BaSnZr2O6 in Pmm2 by DFT (PBE) → atomic volume 15.1 Å³ per atom
ZnCdCaO3 in P3m1, -3% biaxial strain parallel to (0001) by DFT (PBEsol) → atomic volume 14.6 Å³ per atom
In2ScYN4 in Imma, Imma ordering, 62% unlike pairs by DFT (PBEsol) → atomic volume 12.6 Å³ per atom
Ni2Pt3CoFe2 in Pmm2, +1.5% biaxial strain parallel to (001) by DFT (PBEsol) → atomic volume 12.7 Å³ per atom
Ga2PCl in R-3m by PET-OMat-S (machine-learned potential) → atomic volume 20.5 Å³ per atom
Zr2Ag in I4/mmm by MACE-MPA-0 (machine-learned potential) → atomic volume 21.5 Å³ per atom [observed: volume 21.08 Å³/atom (diffraction)]
chalcopyrite AlCuS2 by DFT (PBE) → atomic volume 18.8 Å³ per atom [observed: volume 18.57 Å³/atom (diffraction)]
Ga5P3As2 in Imm2 by DFT (r2SCAN) → atomic volume 21.2 Å³ per atom